According to r²SCAN, La6IrO12 (R-3) has an E_f of -3.13 eV/atom. At the GGA-PBEsol level, sodium indium double tungstate (P-3m1) shows a mean atomic volume of 16.0 A^3/atom. In experiments on NaInW2O8 (P2/c), the volume is 12.27 Å³/atom (diffraction).